{"formula": "CdSb₂O₆", "sg": "P3̄1m", "case": "Sn on the Sb site (SnSb), 1-in-6 replacement", "xc": "DFT-LDA", "calculated widest gap near the Fermi level [eV]": 1.501, "calculated gap between filled and empty levels [eV]": 0.000, "experiment": "CdSb2O6 (P-31m): optical gap = 3.48 eV (at an unstated temperature, from a diffuse-reflectance Tauc plot, on a powder)"}
{"formula": "scheelite calcium tungstate", "case": "Cd on the Ca site (CdCa), 1-in-8 replacement", "xc": "r2SCAN+rVV10", "calculated widest gap near the Fermi level [eV]": 4.210, "calculated gap between filled and empty levels [eV]": 4.210}
{"formula": "Ba₃VO₅", "sg": "I4/mcm", "xc": "WC", "remark": "doubtful", "calculated widest gap near the Fermi level [eV]": 2.023}
{"formula": "KRhTe2", "sg": "R-3m", "case": "Mn substituting for Rh, 1 in 7", "xc": "r2SCAN+rVV10", "calculated widest gap near the Fermi level [eV]": 0.554, "calculated gap between filled and empty levels [eV]": 0.000}
{"formula": "FrTl₃I₄", "sg": "Cmmm", "xc": "DFT (r2SCAN)", "calculated widest gap near the Fermi level [eV]": 2.849, "calculated gap between filled and empty levels [eV]": 2.849}
{"formula": "Mn₃WO₆", "sg": "R3", "xc": "HISS", "calculated widest gap near the Fermi level [eV]": 3.553, "calculated gap between filled and empty levels [eV]": 3.553, "largest spin moment on one atom [μB]": 4.389, "experiment": "ordered moment = 4.4 μB (Ni3TeO6-type, for Mn, 5 K, neutron powder diffraction)"}
{"formula": "AgC₄NH₃I", "sg": "P1̄", "case": "Al on the C site (AlC) (site 3 of 4), 1-in-16 replacement", "xc": "SCAN+rVV10", "calculated widest gap near the Fermi level [eV]": 1.017, "calculated gap between filled and empty levels [eV]": 0.704, "experiment": "undoped AgC4NH3I (P-1): optical gap = 2.92 eV (powder, diffuse reflectance)"}
{"formula": "Ag₃VSe₄", "sg": "Pmn2₁", "case": "Mo on the vanadium site (Mo_V), 1-in-4 replacement", "xc": "DD-RSH-CAM", "remark": "doubtful", "calculated widest gap near the Fermi level [eV]": 0.602}
{"formula": "ZnAs2", "sg": "P21/c", "case": "B substituting for Zn (site 1 of 2), 1 in 16", "xc": "hybrid DFT (HSE06)", "calculated widest gap near the Fermi level [eV]": 0.865, "calculated gap between filled and empty levels [eV]": 0.000, "experiment": "undoped ZnAs2 (P21/c): band gap = 0.92 eV"}
{"formula": "BiSb₅Te₉", "sg": "P3m1", "case": "Sn on the Bi site (SnBi), 1-in-4 replacement", "xc": "HSE06+D3(BJ)", "calculated widest gap near the Fermi level [eV]": 0.308, "calculated gap between filled and empty levels [eV]": 0.000}
{"formula": "SrLaAgS₂Te", "sg": "Cmcm", "case": "Bi on the Te site (BiTe), doped with 16.7% bismuth", "xc": "DFT (PBEsol)", "remark": "doubtful: the k-mesh, or the interpolation on it, may be too coarse", "calculated widest gap near the Fermi level [eV]": 0.502}
{"formula": "VMoNbS₆", "case": "neutral S vacancy defect (Va_S) (next to 1 Mo and 2 Nb) in a sheet, supercell of 27 atoms", "xc": "HISS", "calculated widest gap near the Fermi level [eV]": 0.694, "calculated gap between filled and empty levels [eV]": 0.438}
{"formula": "hexagonal gallium(II) sulfide", "case": "Al on the S site (AlS), 1-in-16 replacement", "xc": "DFT (r2SCAN)", "calculated widest gap near the Fermi level [eV]": 0.251, "calculated gap between filled and empty levels [eV]": 0.000, "experiment": "undoped GaS (P63/mmc): band gap = 2.5 eV"}
{"formula": "Ruddlesden–Popper Sr3Ti2O7", "sg": "I4/mmm", "case": "Zr substituting for Ti, 1 in 8", "xc": "hybrid DFT (HSE06)", "calculated widest gap near the Fermi level [eV]": 3.450, "calculated gap between filled and empty levels [eV]": 3.450, "experiment": "undoped Sr3Ti2O7 (layered perovskite, I4/mmm): band gap = 3.2 eV"}
{"formula": "Sn₂Ge₅Se₂Te₅", "sg": "Cm", "case": "neutral Ge vacancy defect (VGe) (site 1 of 5), supercell of 42 atoms", "xc": "rev-vdW-DF2", "calculated widest gap near the Fermi level [eV]": 0.546, "calculated gap between filled and empty levels [eV]": 0.000}
{"formula": "lutetium pyrosilicate (Lu₂Si₂O₇)", "sg": "C2/m", "case": "Te on the Si site (TeSi), 1-in-6 replacement", "xc": "DFT (PBEsol)", "calculated widest gap near the Fermi level [eV]": 3.714, "calculated gap between filled and empty levels [eV]": 3.714, "experiment": "undoped Lu2Si2O7 (C2/m): optical gap = 7.15 eV (10 K, exciton peak in synchrotron VUV luminescence excitation)"}
{"formula": "KSrBr₃", "sg": "R3̄", "xc": "CAM-B3LYP", "calculated widest gap near the Fermi level [eV]": 8.498, "calculated gap between filled and empty levels [eV]": 8.498}
{"formula": "Zn₂PN₃", "sg": "Cmc2₁", "case": "Ni on the P site (NiP), doped with 12.5% nickel", "xc": "DFT-LDA", "calculated widest gap near the Fermi level [eV]": 2.089, "calculated gap between filled and empty levels [eV]": 0.060, "experiment": "undoped Zn2PN3 (Cmc21): band gap = 3.7 eV (powder, diffuse reflectance)"}
{"formula": "ScGa2AlN4", "sg": "Amm2", "case": "neutral Ga-on-Al antisite, 32-atom cell", "xc": "HSE12", "calculated widest gap near the Fermi level [eV]": 4.053, "calculated gap between filled and empty levels [eV]": 4.053}
{"formula": "Ti₂PtNiGe₂", "sg": "P4̄m2", "case": "Si on the Ge site (SiGe), 1-in-8 replacement", "xc": "evGW0@PBEsol", "calculated widest gap near the Fermi level [eV]": 0.435, "calculated gap between filled and empty levels [eV]": 0.435}
{"formula": "Sr2MnTe2F2", "sg": "P-4m2", "xc": "DFT (r2SCAN)", "calculated widest gap near the Fermi level [eV]": 1.951, "calculated gap between filled and empty levels [eV]": 1.951}
{"formula": "Ti₂Sn₃S₆Se₄", "sg": "P3m1", "xc": "MS0", "calculated widest gap near the Fermi level [eV]": 0.524, "calculated gap between filled and empty levels [eV]": 0.524}
{"formula": "K3InP2", "sg": "C2/c", "case": "S substituting for P, 1 in 8", "xc": "hybrid DFT (HSE06)", "calculated widest gap near the Fermi level [eV]": 1.239, "calculated gap between filled and empty levels [eV]": 0.000}
{"formula": "Cd₇Se₅Te₂", "sg": "I4̄m2", "case": "neutral Se vacancy defect (VSe) (site 3 of 3), supercell of 28 atoms", "xc": "DFT (r2SCAN)", "calculated widest gap near the Fermi level [eV]": 0.930, "calculated gap between filled and empty levels [eV]": 0.930}
{"formula": "NbCoSi", "sg": "F4̄3m", "xc": "DFT (PBEsol)", "calculated widest gap near the Fermi level [eV]": 0.843, "calculated gap between filled and empty levels [eV]": 0.843}
{"formula": "K₂CuBr₃", "sg": "Pnma", "case": "neutral K vacancy defect (VK) (7-fold site), supercell of 48 atoms", "xc": "r2SCANh", "calculated widest gap near the Fermi level [eV]": 3.033, "net spin moment of the cell [μB]": 1, "largest spin moment on one atom [μB]": 0.133}
{"formula": "ordered Ga₀.₅Al₀.₅Te₀.₂₅Se₀.₇₅", "sg": "P3m1", "case": "neutral Al vacancy defect (VAl) (site 2 of 4), supercell of 48 atoms", "xc": "SCAN", "calculated widest gap near the Fermi level [eV]": 0.627, "calculated gap between filled and empty levels [eV]": 0.000}
{"formula": "barium metaniobate (BaNb₂O₆)", "sg": "Pbam", "case": "Ge on the O site (GeO) (site 3 of 3), doped with 4.17% germanium", "xc": "DFT-LDA", "calculated widest gap near the Fermi level [eV]": 1.741, "calculated gap between filled and empty levels [eV]": 0.516, "experiment": "undoped BaNb2O6 (C2221): band gap = 3.84 eV (powder, diffuse reflectance)"}
{"formula": "Mg₃CdZn₃O₇", "sg": "Cm", "case": "neutral Zn vacancy defect (VZn) (site 1 of 3), supercell of 28 atoms", "xc": "HISS", "remark": "doubtful", "calculated widest gap near the Fermi level [eV]": 1.451}
{"formula": "La₃AlO₆", "sg": "Cmc2₁", "xc": "GW (G0W0@HSE06)", "calculated widest gap near the Fermi level [eV]": 6.550, "calculated gap between filled and empty levels [eV]": 6.550}
{"formula": "ordered inverse spinel magnesium orthotitanate", "case": "W on the Ti site (WTi), 1-in-4 replacement", "xc": "vdW-DF-C09", "calculated widest gap near the Fermi level [eV]": 2.859, "calculated gap between filled and empty levels [eV]": 0.023}
{"formula": "potassium tritelluride (K₂Te₃)", "sg": "Pnma", "case": "Se on the Te site (SeTe) (6-fold site), 1-in-24 replacement", "xc": "MS1", "calculated widest gap near the Fermi level [eV]": 0.791, "calculated gap between filled and empty levels [eV]": 0.791}